{"compound": "trigonal PdPtTe2", "space_group": "P-3m1", "system": "at 1 GPa", "method": "SevenNet-0 (machine-learned potential)", "volume [A^3/atom]": 22.2}
{"compound": "tetragonal Y2NiSiS6", "space_group": "P4/mmm", "method": "PBEsol", "volume [A^3/atom]": 17.9}
{"compound": "rhombohedral bismuth monotelluride", "space_group": "R-3m", "system": "+0.75% biaxial strain in the (0001) plane", "method": "GFN1-xTB (tight binding)", "remark": "doubtful: it relaxed to a cell whose proportions differ from the given one's by over 8%", "volume [A^3/atom]": 28.7, "observed": "unstrained BiTe (P-3m1): volume 33.94 Å³/atom (diffraction)"}
{"compound": "tetragonal PbCaNb2O6", "space_group": "P4/mmm", "method": "WC", "volume [A^3/atom]": 13.0}
{"compound": "3C-SiC", "space_group": "F-43m", "system": "+3% biaxial strain in the (001) plane", "method": "SCAN", "volume [A^3/atom]": 10.7, "observed": "unstrained SiC (F-43m): volume 10.35 Å³/atom (diffraction)"}
{"compound": "rhombohedral Y2Sc3N5", "space_group": "R-3m", "system": "-2.25% biaxial strain in the (10-10) plane", "method": "PBEsol", "volume [A^3/atom]": 12.0}
{"compound": "V2Se5", "space_group": "I4/mmm", "method": "PBEsol", "volume [A^3/atom]": 33.4}
{"compound": "monoclinic ordered W0.625Mo0.375", "space_group": "P2", "system": "at 8 GPa", "method": "PET-MAD-S 1.6 (machine-learned potential)", "volume [A^3/atom]": 15.3}
{"compound": "B2NSb", "space_group": "P-6m2", "method": "rev-vdW-DF2", "volume [A^3/atom]": 15.7}
{"compound": "hexagonal CsW3O9", "space_group": "P6/mmm", "system": "at 10 GPa", "method": "PBEsol", "volume [A^3/atom]": 13.4}
{"compound": "tetragonal Pb2HfSnO6", "space_group": "P4/mmm", "system": "at 5 GPa", "method": "PBE", "volume [A^3/atom]": 13.8}
{"compound": "tetragonal MnFe2CoNi8", "space_group": "P4mm", "method": "PET-OMat-S (machine-learned potential)", "volume [A^3/atom]": 11.1}
{"compound": "hexagonal potassium antimonide", "method": "PET-OMAD-S+D3(BJ) (machine-learned potential)", "volume [A^3/atom]": 38.4, "observed": "volume 42.02 Å³/atom (diffraction)"}
{"compound": "hexagonal titanium monoselenide", "space_group": "P63/mmc", "system": "-2.4% biaxial strain in the (0001) plane", "method": "r²SCAN+rVV10", "volume [A^3/atom]": 16.4, "observed": "unstrained TiSe (P63/mmc): volume 17.06 Å³/atom (diffraction)"}
{"compound": "orthorhombic ordered Mg0.5Hg0.5Se0.5Te0.5", "space_group": "Pmm2", "method": "PET-MAD-S 1.6 (machine-learned potential)", "volume [A^3/atom]": 31.2}
{"compound": "Ni2BiVO6", "space_group": "Cmcm", "method": "PBE+U", "volume [A^3/atom]": 13.5}